Computed values

Na2MgHfTe4 (P2/m) / HSE06 / computed energy band gap: 0.89 eV
In2GaAlAs4 (R3m) / HSE06 / computed energy band gap: 0.82 eV
rhombohedral KGdO2 (R-3m) / HSE06 / computed energy band gap: 5.36 eV
Cd3In2Sn3O12 (P21/m) / r2SCAN / computed energy band gap: 1.41 eV
α-lithia / r2SCAN+rVV10 / computed energy band gap: 5.70 eV; vs expt.: band gap = 8.0 eV
MgGa2TeSe3 (P1) / HSE06 / computed energy band gap: 2.63 eV
tetragonal magnesium telluride (P4/nmm) / HSE06 / computed energy band gap: 2.58 eV; vs expt.: MgTe (zincblende, F-43m): band gap = 3.4 eV (direct, low temperature)
Lu2HgSe2S2 (R-3m) / HSE06 / computed energy band gap: 2.09 eV
MnP-type rhodium monoarsenide / HSE06 / computed energy band gap: 0.00 eV; vs expt.: band gap = 0 eV (B31, a metal, no gap)
monoclinic Pa2GeO6 (Cc) / r2SCAN+rVV10 / computed energy band gap: 2.12 eV
pyrite-type CdS2 / HSEsol / computed energy band gap: 2.12 eV
triclinic NiNbO4 (P-1) / HSE06 / computed energy band gap: 2.02 eV
CuBS2 (P21) / HSE06 / computed energy band gap: 2.88 eV; vs expt.: CuBS2 (I-42d): optical gap = 3.61 eV (at an unstated temperature, by diffuse reflectance, on a powder)
monoclinic LiP3H2 (P21/c) / HSE06 / computed energy band gap: 2.30 eV
triclinic CsKPtTe3 (P-1) / r2SCAN+rVV10 / computed energy band gap: 0.86 eV
BaIn2Te4 (I422) / r2SCAN / computed energy band gap: 1.26 eV